DFT results

compound	symmetry	system	method	remark	result	lab value
Al3GaPAs2Sb	No. 8	-	GFN1-xTB (tight binding)	-	aggregate compressional wave velocity V_P 4.826 km s⁻¹; polycrystalline shear wave velocity 2.546 km s⁻¹; Debye temperature (elastic) 298.4 K	-
TiVGe2Si2(100) surface	No. 5	8.3 Å thick film	r²SCAN	-	WF 4.31 eV	-
HfPtS4	No. 10	two-dimensional crystal, 1L nanosheet	HSE06@PBE	-	ionization potential (IP) 6.45 eV	-
TiTaAlC	No. 164	neutral C vacancy (V_C) (next to 6 Ta), 32 atoms/cell	PBEsol	-	mean radial shift ⟨Δr⟩ of the defect's first neighbours (negative if inward) -0.003 Å; greatest distance moved by any host atom 0.030 Å	-
MgZnCd4O6	Cm	-	SevenNet-0 (machine-learned potential)	-	modulus of rigidity (Hill average) 25.21 GPa; Young's modulus (Voigt–Reuss–Hill average) 69.85 GPa; frequency of the highest optical mode at Γ in the computed cell 498.8 cm^-1; ΔE_mix vs. P31m MgZn5O6 and P31m MgCd5O6 -3.309 meV atom⁻¹	-
Ga4AlAs5(010) surface	No. 8	8.0 Å thick film	PBEsol	-	electron affinity χ 4.01 eV	-
rutile GeO2	P42/mnm	(100) surface, 6.6 Å film	PBEsol	-	surface energy per unit area 1.10 J/m2	-
Ta3WN4	No. 187	Mo atom occupying a Ta lattice site (Mo_Ta) (site 2 of 2), 1 of 12 replaced	r²SCAN	-	DOS within ~0.4 eV of E_F 0.302 states/eV per atom	-
NiSBr	No. 59	two-dimensional crystal, 2-layer	rev-vdW-DF2	-	computed band-gap energy 0.00 eV	-
Cd4P6ICl	No. 5	-	PBEsol	-	aggregate compressional wave velocity V_P 4.159 km s⁻¹; polycrystalline shear wave velocity 2.300 km s⁻¹; Debye temperature (elastic) 269.3 K	-
Ta3Al5	No. 47	Sn atom occupying an Al lattice site (Sn_Al) (site 1 of 4), 5% Sn-doped	LDA	-	DOS within ~0.4 eV of E_F 0.514 states/eV per atom	-
CsAuO	No. 139	F atom occupying an O lattice site (F_O), 25% F-doped	PBEsol	-	computed largest gap near E_F 0.686 eV; computed ε(lowest unoccupied) − ε(highest occupied) 0.174 eV	-
CaF2(111) surface	No. 225	12.7 Å thick film	PBE	-	surface energy per unit area 0.37 J/m2	surface energy 0.45 J/m² ((111) face, 298 K)
MnNiAl2(110) surface	No. 123	7.9 Å thick film	r²SCAN	-	DOS within ~0.2 eV of E_F 0.464 states/eV per atom; DOS spin polarization near E_F -38.43 %; max. atomic spin moment m_s 3.737 μB	-
RuRhO4(001) surface	No. 14	7.7 Å thick film	r2SCAN+rVV10	-	DOS within ~0.2 eV of E_F 0.491 states/eV per atom	-
SnGeN2	No. 46	-	PET-OMAD-S (machine-learned potential)	-	atomic volume 13.8 Å³ per atom	-
FeCoSi4(11-20) surface	No. 166	5.7 Å thick film	PET-OMat-S (machine-learned potential)	-	surface energy per unit area 1.57 J/m2	-
TiCl3	-	Hg atom occupying a Ti lattice site (Hg_Ti) in a sheet, 1 of 8 replaced	PBE	-	electron affinity χ 5.37 eV	-
B2NP	R3m	(11-20) surface, 7.2 Å film	PBEsol	-	electron affinity χ 4.92 eV	-
rh-In2O3	-	neutral In vacancy (V_In), 30 atoms/cell	PBEsol	-	net μ_spin per cell 2.999 μB; max. atomic spin moment m_s 0.486 μB	-
TaSiC2(11-20) surface	No. 160	9.6 Å thick film	PBE	-	average nearest-neighbor distance 1.916 Å; separation of the film's two opposite outermost atomic planes 8.213 Å; shortest nearest-neighbor distance 1.810 Å	-
hexagonal LaCl3	-	-	PBE0	-	computed band-gap energy 6.58 eV	optical gap 6.53 eV (10 K, luminescence excitation spectrum)
TiVO4(100) surface	No. 113	6.8 Å thick film	r²SCAN	-	total magnetic moment per atom 0.17 μB per atom	-
LiFeN	No. 186	-	PBEsol	-	atomic volume 10.5 Å³ per atom	-
Ag2Cu	-	(0001) surface slab, approximately 13 Å thick, {111} in cubic notation, with magnesium replacing the outermost silver	LDA	doubtful: the k-mesh, or the interpolation on it, may be too coarse	WF 4.17 eV	-
rhombohedral MoB2	-	-	PBE	-	atomic volume 9.2 Å³ per atom	MoB2 (P6/mmm): volume 8.27 Å³/atom (diffraction)
BeCdSSe(11-20) surface	No. 160	3.9 Å thick film	TPSS	doubtful: it includes the strain energy of another functional's geometry	surface energy per unit area 0.21 J/m2	-
Si3GeC4	No. 221	-	PBE	-	modulus of rigidity (Hill average) 157.1 GPa; Young's modulus (Voigt–Reuss–Hill average) 378.7 GPa; ΔE_mix vs. Fm-3m GeC and Fm-3m SiC 64.90 meV atom⁻¹	-
Cd2ZnCl6	No. 12	-	revPBE+D3(BJ)	-	computed band-gap energy 3.74 eV	-
SiCO4	No. 20	-	PBEsol	-	lattice constant a 6.263 Å; b lattice parameter 6.266 Å; c-axis length 6.236 Å	-
Ca3Cu2O4Cl2(101) surface	No. 139	3.8 Å thick film	LDA	-	WF 5.52 eV	-
Bi2S3	-	two-dimensional crystal	PBE+D3(BJ)	-	conduction-band effective mass 0.15 m₀	-